hybrid DFT (HSE06) gives trigonal NiAgAu2In2 (P3m1, No. 156) a calculated band gap Eg of 0.00 eV.
hybrid DFT (HSE06) predicts that trigonal InBi4Se7 (P-3m1, No. 164) has a calculated band gap Eg of 0.00 eV.
GW (G0W0 from PBEsol) predicts that monoclinic ordered ZnSi0.25Ge0.75O3 (Cm, No. 8) (+1% isotropic strain within the (010) plane) has a calculated band gap Eg of 5.20 eV.
GW (G0W0 from r²SCAN) predicts that triclinic C3H20Cl2N2O5Pt (P-1, No. 2) (at 1 gigapascals) has a calculated band gap Eg of 4.69 eV.
BEEF-vdW gives tetragonal SnV4CGe4 (I-4m2, No. 119) (at the lattice parameters of SnSi4CGe4) a calculated band gap Eg of 0.00 eV.
hybrid DFT (HSE06) gives orthorhombic LaAu (Pnma, No. 62) a calculated band gap Eg of 0.00 eV.
vdW-DF3-opt2 predicts that tetragonal HfCuIr2Co2Al2 (P-4m2, No. 115) (-3% isotropic strain within the (001) plane) has a calculated band gap Eg of 0.00 eV.
LDA (VWN) gives cubic titanium(IV) sulfide (Pa-3, No. 205) a calculated band gap Eg of 0.00 eV. Measurements on TiS2 (P-3m1) find a band gap of 0.3 eV (give or take 0.1, an indirect gap, at an unstated temperature, by angle-resolved photoemission, on a nearly stoichiometric sample).
hybrid DFT (HSE06) gives In5AlP4Bi2 (P3m1) (on the lattice of In5AlP4Sb2) (remark: doubtful: the k-points may have missed a band edge, or a crossing of bands) a calculated band gap Eg of 0.16 eV.
hybrid DFT (HSE06) gives tetragonal LiIn5S4Se4 (P-42m, No. 111) (uniaxial [110] strain of +2%) a calculated band gap Eg of 2.06 eV.
DFT (r2SCAN) predicts that Rh3Ni3Ru2Al8 (P4/mmm) (+0.5% biaxial strain in the (001) plane) has a calculated band gap Eg of 0.00 eV.
B3LYP gives chalcopyrite copper aluminum telluride (uniaxial [001] strain of -0.75%) a calculated band gap Eg of 2.52 eV. As measured, unstrained CuAlTe2 (chalcopyrite, I-42d) has a band gap of 2.06 eV (300 K).
hybrid DFT (HSE06) gives rhombohedral Mn3WO6 (R-3, No. 148) (uniaxial [11-20] strain of -1.5%) (remark: not the ground state) a calculated band gap Eg of 2.36 eV.
DFT (PBEsol) gives tetragonal La2Ru4GeSb3 (P-4m2, No. 115) (at the lattice parameters of La2Ni4GeSb3) a calculated band gap Eg of 0.00 eV.
SCAN+rVV10 gives V4Ru8Ga3Si (Pmmm) a calculated band gap Eg of 0.00 eV.
hybrid DFT (HSE06) gives trigonal LaGdGeN2O2 (P3m1, No. 156) a calculated band gap Eg of 2.59 eV.
DD-r²SCANH predicts that orthorhombic Al5As3Se3 (Pmm2, No. 25) (at 2 gigapascals) has a calculated band gap Eg of 2.27 eV.
M06-HF gives tetragonal ordered PbMgS0.5Se1.5 (P4mm, No. 99) a calculated band gap Eg of 6.13 eV.
r²SCAN+rVV10 predicts that cubic palladium monotelluride (Fm-3m, No. 225) (+0.5% isotropic strain within the (001) plane) has a calculated band gap Eg of 0.00 eV. In the lab, unstrained PdTe (P63/mmc) shows a band gap of 0 eV (a metal, no gap).
HSE12s predicts that orthorhombic vanadium monotelluride (Cmcm, No. 63) (+1% isotropic strain within the (001) plane) has a calculated band gap Eg of 0.48 eV.
r²SCAN+rVV10 gives monoclinic PtVMoS6 (Cm, No. 8) (at 4 gigapascals) a calculated band gap Eg of 0.00 eV.
hybrid DFT (HSE06) gives hexagonal BaRh3Sn2 (P6/mmm, No. 191) (-2% isotropic strain within the (11-20) plane) a calculated band gap Eg of 0.00 eV.
hybrid DFT (HSE06) gives rhombohedral ordered Hg0.6Zn0.4S (R3m, No. 160) a calculated band gap Eg of 0.96 eV.
HSEsol gives monoclinic tritin tetroxide (P21/c, No. 14) (+3% isotropic strain within the (100) plane) a calculated band gap Eg of 2.58 eV. Experiment gives Sn3O4 (P21/c) a band gap of 2.61 eV (nanostructure, diffuse reflectance).